Relaxed structures from a DFT study of Ba on Ge's site in GeO2 (P42/mnm)

They can include metastable forms and reference structures, such as a clean host or a free molecule. Learned potentials proposed many of the starting structures, and made any amorphous part.

A periodic cell (BaGe31O64, charge -2), relaxed in r2SCAN with forces of up to 0.34 eV/Å left:
96
Lattice="0 8.8233 -5.7402 8.8233 0 -5.7402 -8.8233 0 -5.7402" pbc="T T T"
O 0.92 7.934 -15.59
O -1.374 7.462 -14.367
Ge 0.037 8.82 -14.294
O 0.835 3.523 -12.922
O -0.846 5.284 -12.902
Ge -2.193 6.626 -12.914
Ge 2.212 6.604 -12.914
O 0.86 7.935 -12.868
O -3.543 7.957 -12.912
O 5.338 7.97 -12.895
O -1.366 3.082 -11.479
O 3.055 3.105 -11.48
Ge 0.006 4.405 -11.479
Ge 4.353 4.365 -11.48
Ge -4.457 4.467 -11.48
O 1.365 5.731 -11.48
O 5.614 5.662 -11.479
O -3.067 5.76 -11.48
O -5.762 7.472 -11.479
O -1.35 7.471 -11.48
O 3.087 7.462 -11.48
Ge -4.427 8.816 -11.48
Ge 4.437 8.812 -11.48
O -3.615 3.569 -10.063
O -0.846 5.285 -10.057
O 0.859 7.934 -10.09
O 5.34 7.971 -10.064
Ge 2.216 2.174 -10.05
Ge -2.245 2.308 -9.971
O 0.833 3.521 -10.037
O 5.209 3.522 -10.043
O -5.299 5.291 -10.041
O 3.523 5.259 -10.033
Ge 6.563 6.472 -10.032
Ge -2.193 6.627 -10.045
Ge 2.212 6.604 -10.045
Ge -6.66 6.661 -10.022
O -3.543 7.957 -10.047
O -0.816 1.269 -9.507
O 7.296 3.289 -8.677
O 3.132 7.447 -8.651
Ge 0.038 8.821 -8.663
O 1.453 1.302 -8.563
O -3.132 1.391 -8.581
O 5.695 1.387 -8.637
O -5.771 3.069 -8.612
O 3.052 3.069 -8.607
Ge -4.456 4.402 -8.604
Ge 0.008 4.391 -8.616
Ge 4.367 4.401 -8.616
O -7.447 5.705 -8.585
O -3.098 5.729 -8.639
O 1.377 5.704 -8.634
O 5.725 5.729 -8.581
O -5.693 7.448 -8.569
O -1.375 7.463 -8.593
Ge -4.393 8.814 -8.602
Ge 4.43 8.814 -8.617
O -1.524 3.285 -8.543
O 0.923 7.932 -7.37
O -5.241 0.846 -7.187
O 3.604 0.865 -7.154
Ge -6.607 2.174 -7.17
Ge -2.211 2.212 -7.166
Ge 2.223 2.2 -7.166
Ge 6.581 2.307 -7.248
O -3.613 3.524 -7.176
O 0.847 3.511 -7.171
O 5.208 3.567 -7.156
O -0.831 5.224 -7.213
O -5.3 5.26 -7.186
O 3.525 5.291 -7.179
Ge -2.261 6.471 -7.187
Ge 2.164 6.661 -7.197
O -0.853 0.862 -7.109
Ge 0.005 0.001 -5.739
Ba 8.25 0.185 -5.75
O -3.075 1.347 -5.739
O 1.394 1.319 -5.74
O -7.317 1.366 -5.739
O 5.804 1.372 -5.739
O -1.378 3.095 -5.739
O 3.055 3.083 -5.74
Ge 0.006 4.424 -5.739
O 1.345 5.761 -5.739
O -1.362 6.948 -5.741
O -0.852 0.862 -4.369
O -5.241 0.846 -4.291
O 3.605 0.865 -4.326
Ge -2.212 2.212 -4.312
Ge 2.224 2.2 -4.314
O 0.847 3.51 -4.307
O -0.831 5.224 -4.267
O 1.457 1.3 -2.918
Ge 0.008 4.391 -2.863
O -0.804 1.279 -1.972

A periodic cell (BaGe31O64), relaxed in r2SCAN with forces of up to 0.35 eV/Å left:
96
Lattice="0 8.8233 -5.7402 8.8233 0 -5.7402 -8.8233 0 -5.7402" pbc="T T T"
O 0.75 7.608 -15.361
O -1.462 7.509 -14.306
O 0.858 3.617 -12.943
O -0.868 5.293 -12.918
Ge -2.231 6.618 -12.892
Ge 2.207 6.624 -12.905
O -3.602 7.956 -12.89
O 0.838 7.973 -12.89
O 5.219 7.962 -12.937
O 1.371 1.641 -11.53
O -1.335 3.053 -11.484
Ge -0.011 4.411 -11.487
Ge 4.395 4.429 -11.482
O -3.061 5.746 -11.465
O 5.698 5.694 -11.471
O 1.341 5.766 -11.482
O -5.792 7.467 -11.465
O -1.367 7.49 -11.472
O 3.058 7.482 -11.483
Ba -8.416 8.419 -11.478
O 7.191 7.449 -11.438
Ge 2.214 2.282 -10.065
O -5.208 5.22 -10.068
Ge 2.2 6.616 -10.06
O -3.571 7.967 -10.051
O 0.851 7.986 -10.073
Ge -2.166 2.171 -10.037
O -3.515 3.524 -10.037
O 5.264 3.549 -10.044
O 0.863 3.606 -10.028
O -0.86 5.286 -10.046
O 3.534 5.257 -10.029
Ge -6.507 6.482 -10.001
Ge -2.194 6.635 -10.034
Ge 6.522 6.595 -10.015
O 5.21 7.968 -10.023
O -0.882 0.878 -9.913
Ge -4.421 0.026 -8.605
Ge 4.396 0.016 -8.62
O 1.343 1.339 -8.634
O -3.087 1.36 -8.589
O 5.727 1.359 -8.634
O -5.732 3.095 -8.643
O -1.358 3.096 -8.591
O 3.066 3.064 -8.607
Ge -4.374 4.397 -8.603
Ge -0.016 4.428 -8.605
Ge 4.426 4.375 -8.623
Ge 8.797 4.42 -8.62
O -7.399 5.665 -8.58
O 1.366 5.744 -8.613
O 5.728 5.734 -8.584
O -3.064 5.758 -8.618
O 3.16 7.396 -8.645
O -5.744 7.457 -8.613
O -1.34 7.479 -8.592
Ge -0.099 0.05 -8.521
O 1.209 8.069 -7.601
O -5.309 0.862 -7.185
O 3.537 0.86 -7.18
Ge -2.229 2.235 -7.172
Ge 2.188 2.194 -7.192
Ge 6.653 2.165 -7.187
Ge -6.593 2.304 -7.212
O 5.3 3.516 -7.188
O -3.549 3.559 -7.181
O 0.857 3.571 -7.174
O 3.602 5.208 -7.157
O -5.258 5.288 -7.197
O -0.852 5.316 -7.165
Ge 2.34 6.507 -7.224
Ge -2.28 6.61 -7.16
O -0.888 0.897 -7.111
O 1.333 1.367 -5.753
O -5.692 3.124 -5.755
O 3.078 3.06 -5.76
O 1.356 5.793 -5.76
Ge -4.418 0.028 -5.741
Ge 0 -0.001 -5.742
Ge 4.413 0.011 -5.738
O 5.77 1.336 -5.741
O -3.097 1.375 -5.744
O -1.374 3.097 -5.74
Ge 4.488 4.335 -5.743
Ge -0.028 4.418 -5.744
O -0.897 0.887 -4.372
O -5.318 0.851 -4.321
O 3.53 0.867 -4.307
Ge -2.235 2.229 -4.312
Ge 2.205 2.23 -4.333
O 0.868 3.602 -4.335
O -0.863 5.307 -4.3
Ge -0.051 0.097 -2.962
O 1.314 1.461 -2.918
O -1.359 3.085 -2.895
O -0.879 0.878 -1.569

A periodic cell (BaGe31O64, atomic moments summing to 1.8 μB), relaxed in r2SCAN with forces of up to 0.37 eV/Å left:
96
Lattice="0 8.8233 -5.7402 8.8233 0 -5.7402 -8.8233 0 -5.7402" pbc="T T T"
O 0.928 7.719 -15.281
O -1.42 7.5 -14.322
O 0.855 3.588 -12.93
O -0.857 5.293 -12.919
Ge -2.218 6.624 -12.904
Ge 2.205 6.62 -12.903
O -3.589 7.966 -12.898
O 0.848 7.976 -12.869
O 5.237 7.966 -12.93
O 1.331 1.684 -11.484
O -1.343 3.059 -11.483
Ge -0.014 4.412 -11.483
Ge 4.402 4.43 -11.483
O -3.06 5.747 -11.48
O 1.349 5.752 -11.483
O -5.808 7.475 -11.478
O -1.373 7.492 -11.482
O 3.07 7.475 -11.482
O 7.193 7.479 -11.478
Ba -8.427 8.491 -11.477
O -5.22 5.227 -10.073
Ge -2.21 6.628 -10.056
Ge 2.202 6.618 -10.062
O -3.581 7.968 -10.061
O 0.847 7.975 -10.098
Ge -2.181 2.181 -10.029
Ge 2.238 2.294 -10.015
O -3.526 3.529 -10.037
O 0.86 3.591 -10.033
O 5.262 3.558 -10.048
O -0.858 5.29 -10.047
O 3.555 5.261 -10.044
Ge -6.52 6.508 -9.99
Ge 6.546 6.596 -10.012
O 5.238 7.968 -10.037
O -0.906 0.905 -9.867
O 3.173 7.39 -8.65
Ge -4.425 0.013 -8.608
Ge 4.397 0.013 -8.617
O -3.117 1.373 -8.579
O 1.342 1.379 -8.604
O 5.706 1.374 -8.646
O -5.736 3.084 -8.643
O -1.374 3.116 -8.581
O 3.083 3.078 -8.582
O 7.449 3.115 -8.646
Ge -4.391 4.4 -8.606
Ge -0.014 4.425 -8.608
Ge 4.43 4.396 -8.619
Ge 8.81 4.424 -8.617
O -7.377 5.633 -8.57
O -3.075 5.745 -8.636
O 1.424 5.659 -8.646
O 5.742 5.739 -8.586
O -5.677 7.412 -8.584
O -1.388 7.487 -8.627
Ge -0.069 0.057 -8.516
O 1.044 7.832 -7.689
O -5.345 0.837 -7.173
O 3.534 0.857 -7.177
Ge -2.234 2.234 -7.17
Ge 2.194 2.206 -7.169
Ge 6.643 2.181 -7.196
Ge -6.587 2.293 -7.217
O 5.296 3.528 -7.187
O -3.557 3.563 -7.178
O 0.854 3.575 -7.164
O 3.601 5.222 -7.152
O -5.255 5.274 -7.18
O -0.838 5.335 -7.173
Ge 2.311 6.51 -7.233
Ge -2.28 6.596 -7.202
O -0.892 0.898 -7.111
Ge -4.426 0.017 -5.742
Ge -0.004 0.001 -5.743
Ge 4.414 0.013 -5.742
O 5.764 1.345 -5.743
O -3.112 1.379 -5.744
O 1.333 1.367 -5.743
O -5.694 3.091 -5.746
O -1.38 3.111 -5.743
O 3.076 3.059 -5.745
Ge 4.478 4.344 -5.741
Ge -0.017 4.423 -5.743
O -3.084 5.702 -5.737
O 1.343 5.806 -5.748
O -0.898 0.895 -4.377
O -5.341 0.839 -4.316
O 3.531 0.857 -4.306
Ge -2.235 2.234 -4.317
Ge 2.198 2.214 -4.321
O 0.856 3.581 -4.326
O -0.837 5.336 -4.308
Ge -0.065 0.066 -2.973
O 1.33 1.406 -2.894
O -0.906 0.904 -1.619

A periodic cell (BaGe31O64, charge +2), relaxed in r2SCAN with forces of up to 0.25 eV/Å left:
96
Lattice="0 8.8233 -5.7402 8.8233 0 -5.7402 -8.8233 0 -5.7402" pbc="T T T"
O 0.868 7.939 -15.656
O 1.354 5.743 -14.33
O -1.317 7.373 -14.31
Ge 0.051 8.734 -14.249
O 0.859 3.51 -12.92
O -0.868 5.221 -12.894
Ge -2.203 6.593 -12.89
Ge 2.234 6.599 -12.907
O 0.898 7.934 -12.85
O -3.536 7.954 -12.918
O 5.326 7.976 -12.901
O -1.352 3.027 -11.466
O 3.106 3.13 -11.492
Ge 0.022 4.408 -11.479
O 1.371 5.724 -11.485
O 5.691 5.718 -11.47
O -3.078 5.764 -11.465
O -5.771 7.491 -11.484
O -1.332 7.457 -11.472
O 3.101 7.451 -11.478
Ge -4.405 8.809 -11.481
Ge 4.415 8.802 -11.483
O 0.849 3.5 -10.061
O -3.607 3.616 -10.068
Ge 2.224 6.589 -10.056
O 0.89 7.927 -10.111
Ge 2.282 2.225 -10.044
Ge -2.342 2.327 -10.002
O 5.261 3.539 -10.031
O -0.858 5.25 -10.049
O -5.304 5.311 -10.036
O 3.548 5.264 -10.045
Ge 6.581 6.527 -10.001
Ge -2.187 6.625 -10.038
Ge -6.645 6.655 -10.035
O -3.536 7.963 -10.041
O 5.314 7.965 -10.043
O -1.198 0.777 -9.615
Ge 0.089 8.774 -8.712
O 1.344 1.339 -8.629
O -3.153 1.417 -8.574
O 5.731 1.377 -8.617
O -5.729 3.093 -8.645
O -1.374 3.091 -8.606
O 3.069 3.067 -8.596
O 7.406 3.151 -8.648
Ge -8.799 4.404 -8.605
Ge -4.428 4.449 -8.606
Ge 0.015 4.395 -8.619
Ge 4.375 4.427 -8.618
O 1.351 5.734 -8.632
O 5.73 5.73 -8.576
O -3.069 5.756 -8.623
O -5.73 7.471 -8.589
O -1.338 7.478 -8.591
O 3.08 7.468 -8.631
Ge -4.394 8.809 -8.603
Ge 4.419 8.798 -8.618
O 0.887 7.959 -7.306
O -5.21 0.87 -7.192
O 3.572 0.857 -7.173
Ge -6.528 2.242 -7.22
Ge -2.195 2.208 -7.162
Ge 2.198 2.187 -7.182
Ge 6.497 2.341 -7.22
O 0.862 3.537 -7.18
O -3.539 3.564 -7.191
O 5.209 3.609 -7.154
O -0.869 5.219 -7.189
O -5.264 5.273 -7.176
O 3.514 5.301 -7.186
Ge -2.225 6.541 -7.176
Ge 2.168 6.643 -7.185
O -0.852 0.844 -7.145
O -7.177 1.357 -5.779
O 5.795 1.354 -5.755
O 3.062 3.078 -5.757
Ge 0 0 -5.741
Ba 8.402 0.418 -5.74
O -3.061 1.341 -5.744
O 1.364 1.333 -5.748
O -1.34 3.059 -5.74
Ge -4.396 4.395 -5.739
Ge 0.015 4.404 -5.74
Ge 4.334 4.489 -5.74
O 1.331 5.772 -5.737
O -1.353 7.171 -5.701
O -5.221 0.868 -4.293
O -0.846 0.851 -4.337
O 3.601 0.867 -4.327
Ge -2.208 2.195 -4.321
Ge 2.232 2.204 -4.333
O 0.871 3.537 -4.303
O -0.872 5.208 -4.29
O 1.45 1.318 -2.913
O -0.775 1.2 -1.865

A periodic cell (BaGe31O64, charge +2, atomic moments summing to 1.8 μB), relaxed in r2SCAN with forces of up to 0.41 eV/Å left:
96
Lattice="0 8.8233 -5.7402 8.8233 0 -5.7402 -8.8233 0 -5.7402" pbc="T T T"
O 0.846 7.712 -15.36
O -1.427 7.504 -14.319
O 0.869 3.601 -12.934
O -0.861 5.289 -12.92
Ge -2.224 6.621 -12.896
Ge 2.205 6.628 -12.905
O -3.597 7.957 -12.9
O 0.843 7.976 -12.885
O 5.226 7.953 -12.932
O 1.338 1.643 -11.5
O -1.33 3.05 -11.484
Ge -0.009 4.416 -11.484
Ge 4.393 4.431 -11.482
O -3.059 5.744 -11.474
O 1.344 5.762 -11.485
O -5.806 7.478 -11.474
O -1.367 7.492 -11.479
O 3.06 7.481 -11.481
O 7.182 7.487 -11.464
Ba -8.423 8.423 -11.477
O -5.21 5.215 -10.07
Ge -2.206 6.63 -10.05
Ge 2.196 6.619 -10.061
O -3.58 7.963 -10.055
O 0.846 7.978 -10.081
Ge -2.178 2.184 -10.037
Ge 2.236 2.287 -10.023
O -3.518 3.52 -10.038
O 0.869 3.596 -10.033
O 5.259 3.556 -10.049
O -0.857 5.287 -10.046
O 3.546 5.267 -10.034
Ge -6.491 6.486 -10.007
Ge 6.533 6.58 -10.002
O 5.221 7.952 -10.031
O -0.88 0.881 -9.911
Ge -4.42 0.023 -8.605
Ge 4.398 0.015 -8.619
O -3.084 1.356 -8.59
O 1.338 1.361 -8.614
O -5.733 3.087 -8.647
O -1.357 3.093 -8.59
O 3.077 3.074 -8.587
Ge -4.381 4.392 -8.607
Ge -0.015 4.426 -8.606
Ge 4.432 4.381 -8.618
Ge 8.801 4.419 -8.62
O -7.416 5.688 -8.587
O -3.072 5.745 -8.637
O 1.384 5.72 -8.622
O 5.739 5.731 -8.578
O -5.724 7.443 -8.605
O 3.132 7.419 -8.638
O -1.365 7.488 -8.611
Ge -0.086 0.068 -8.502
O 1.096 7.963 -7.606
O -5.326 0.852 -7.177
O 3.538 0.86 -7.179
Ge -2.234 2.239 -7.166
Ge 2.194 2.205 -7.174
Ge 6.641 2.178 -7.188
Ge -6.58 2.292 -7.223
O 5.301 3.516 -7.186
O -3.558 3.562 -7.176
O 0.858 3.577 -7.17
O 3.611 5.212 -7.155
O -5.264 5.281 -7.191
O -0.845 5.331 -7.168
Ge 2.338 6.49 -7.217
Ge -2.286 6.588 -7.201
O -0.894 0.903 -7.107
O 3.077 3.061 -5.751
O 1.347 5.803 -5.751
Ge -4.416 0.023 -5.741
Ge -0.002 0.001 -5.742
Ge 4.408 0.009 -5.742
O 5.776 1.329 -5.74
O -3.106 1.376 -5.745
O 1.333 1.365 -5.747
O -5.712 3.101 -5.749
O -1.378 3.109 -5.741
Ge 4.488 4.335 -5.742
Ge -0.022 4.416 -5.743
O -3.098 5.71 -5.736
O -0.901 0.898 -4.38
O -5.329 0.848 -4.318
O 3.537 0.863 -4.306
Ge -2.239 2.235 -4.319
Ge 2.202 2.224 -4.328
O 0.864 3.594 -4.325
O -0.849 5.327 -4.308
Ge -0.069 0.087 -2.985
O -3.09 1.355 -2.895
O 1.323 1.421 -2.904
O -1.358 3.086 -2.895
O -0.876 0.882 -1.573

A periodic cell (BaGe31O64, charge -1, atomic moments summing to 0.9 μB), relaxed in r2SCAN with forces of up to 0.28 eV/Å left:
96
Lattice="0 8.8233 -5.7402 8.8233 0 -5.7402 -8.8233 0 -5.7402" pbc="T T T"
O 0.891 7.933 -15.618
O -1.361 7.448 -14.35
Ge 0.052 8.775 -14.271
O 0.831 3.51 -12.918
O -0.863 5.261 -12.901
Ge -2.204 6.62 -12.91
Ge 2.217 6.595 -12.911
O 0.871 7.93 -12.855
O -3.546 7.96 -12.913
O 5.325 7.979 -12.904
O -1.371 3.052 -11.479
O 3.088 3.127 -11.48
Ge 0.006 4.401 -11.479
Ge -4.485 4.486 -11.479
O 1.364 5.723 -11.48
O 5.644 5.687 -11.478
O -3.081 5.764 -11.478
O -5.776 7.478 -11.48
O -1.348 7.464 -11.479
O 3.088 7.452 -11.48
Ge -4.434 8.813 -11.48
Ge 4.418 8.802 -11.48
O -3.62 3.597 -10.065
O -0.862 5.263 -10.057
O 0.871 7.929 -10.106
O 5.326 7.979 -10.054
Ge 2.252 2.2 -10.045
Ge -2.31 2.319 -9.986
O 0.829 3.509 -10.042
O 5.238 3.543 -10.034
O -5.31 5.301 -10.035
O 3.533 5.267 -10.037
Ge 6.579 6.506 -10.036
Ge -2.202 6.623 -10.046
Ge 2.217 6.595 -10.049
Ge -6.666 6.659 -10.027
O -3.546 7.96 -10.045
O -0.912 1.148 -9.53
O 7.355 3.204 -8.654
Ge 0.056 8.776 -8.692
O 1.416 1.32 -8.579
O -3.156 1.41 -8.584
O 5.675 1.404 -8.632
O -5.762 3.076 -8.619
O 3.059 3.076 -8.601
O -1.464 3.199 -8.567
Ge -8.814 4.397 -8.602
Ge -4.453 4.425 -8.6
Ge 0.009 4.397 -8.616
Ge 4.369 4.424 -8.619
O -7.462 5.716 -8.584
O -3.091 5.741 -8.63
O 1.362 5.715 -8.636
O 5.73 5.74 -8.587
O -5.72 7.456 -8.577
O -1.362 7.455 -8.605
O 3.105 7.455 -8.644
Ge -4.404 8.811 -8.602
Ge 4.42 8.811 -8.617
O 0.894 7.933 -7.345
O -5.238 0.848 -7.193
O 3.584 0.863 -7.155
Ge -6.571 2.2 -7.176
Ge -2.22 2.205 -7.163
Ge 2.21 2.199 -7.168
Ge 6.513 2.323 -7.233
O -3.583 3.546 -7.184
O 0.849 3.525 -7.172
O 5.201 3.597 -7.153
O -0.856 5.218 -7.205
O -5.29 5.268 -7.183
O 3.513 5.301 -7.184
Ge -2.244 6.507 -7.179
Ge 2.158 6.658 -7.193
O -0.857 0.852 -7.125
Ge -0.005 0.004 -5.741
Ba 8.344 0.314 -5.745
O -3.08 1.345 -5.739
O 1.372 1.328 -5.74
O -7.243 1.375 -5.74
O 5.79 1.363 -5.741
O -1.368 3.074 -5.74
O 3.052 3.082 -5.74
Ge -4.436 4.385 -5.74
Ge 0 4.419 -5.739
O 1.332 5.765 -5.74
O -1.367 7.072 -5.736
O -0.856 0.852 -4.354
O -5.238 0.85 -4.285
O 3.585 0.863 -4.326
Ge -2.221 2.205 -4.316
Ge 2.212 2.2 -4.313
O 0.849 3.524 -4.306
O -0.856 5.217 -4.274
O 1.423 1.317 -2.903
O -0.888 1.174 -1.953

A periodic cell (BaGe31O64, charge +1, atomic moments summing to 0.9 μB), relaxed in r2SCAN with forces of up to 0.26 eV/Å left:
96
Lattice="0 8.8233 -5.7402 8.8233 0 -5.7402 -8.8233 0 -5.7402" pbc="T T T"
O 0.78 7.64 -15.367
O -1.449 7.504 -14.311
O 0.873 3.608 -12.934
O -0.864 5.285 -12.92
Ge -2.224 6.617 -12.892
Ge 2.209 6.626 -12.904
O -3.6 7.954 -12.894
O 0.842 7.974 -12.891
O 5.226 7.953 -12.932
O 1.352 1.642 -11.516
O -1.327 3.048 -11.485
Ge -0.011 4.415 -11.484
Ge 4.393 4.431 -11.482
O -3.057 5.743 -11.468
O 1.343 5.764 -11.484
O -5.798 7.473 -11.468
O -1.363 7.487 -11.475
O 3.061 7.481 -11.481
Ba -8.422 8.432 -11.484
Ge 0.003 8.821 -11.482
O 7.19 7.467 -11.45
O -5.207 5.215 -10.07
Ge 2.197 6.615 -10.062
O -3.57 7.964 -10.052
O 0.851 7.982 -10.074
Ge -2.167 2.176 -10.038
Ge 2.229 2.283 -10.043
O -3.513 3.52 -10.037
O 5.265 3.55 -10.048
O 0.872 3.599 -10.032
O -0.857 5.282 -10.044
O 3.539 5.259 -10.029
Ge -6.495 6.481 -10.005
Ge -2.193 6.632 -10.042
Ge 6.532 6.58 -10.005
O 5.218 7.953 -10.031
O -0.879 0.873 -9.914
Ge -4.415 0.023 -8.605
Ge 4.399 0.013 -8.621
O 1.346 1.345 -8.629
O -3.082 1.355 -8.59
O -5.729 3.09 -8.645
O -1.355 3.093 -8.591
O 3.073 3.065 -8.597
Ge -4.374 4.392 -8.605
Ge -0.013 4.425 -8.604
Ge 4.431 4.375 -8.62
Ge 8.802 4.416 -8.619
O -7.406 5.676 -8.582
O 1.373 5.734 -8.614
O 5.733 5.73 -8.58
O -3.066 5.751 -8.628
O 3.149 7.407 -8.644
O -5.734 7.451 -8.611
O -1.345 7.477 -8.597
Ge -0.091 0.054 -8.513
O 1.179 8.036 -7.598
O -5.317 0.853 -7.181
O 3.541 0.857 -7.182
Ge -2.225 2.233 -7.17
Ge 2.192 2.193 -7.182
Ge 6.649 2.167 -7.186
Ge -6.58 2.293 -7.22
O 5.304 3.514 -7.188
O -3.549 3.559 -7.176
O 0.86 3.571 -7.173
O 3.608 5.207 -7.156
O -5.259 5.284 -7.196
O -0.848 5.32 -7.162
Ge 2.342 6.496 -7.219
Ge -2.281 6.595 -7.182
O -0.886 0.896 -7.11
O -5.693 3.107 -5.752
O 3.081 3.056 -5.756
O 1.349 5.8 -5.757
Ge -4.412 0.022 -5.741
Ge 4.408 0.012 -5.741
O 5.775 1.329 -5.74
O -3.098 1.373 -5.745
O 1.336 1.363 -5.75
O -1.372 3.098 -5.739
Ge 4.492 4.332 -5.743
Ge -0.022 4.412 -5.744
O -3.107 5.695 -5.732
O -0.896 0.886 -4.373
O -5.322 0.848 -4.323
O 3.538 0.863 -4.305
Ge -2.233 2.225 -4.314
Ge 2.206 2.224 -4.333
O 0.871 3.6 -4.33
O -0.854 5.316 -4.303
Ge -0.054 0.09 -2.97
O -3.093 1.356 -2.894
O 1.32 1.448 -2.913
O -1.354 3.081 -2.894
O -0.874 0.878 -1.569
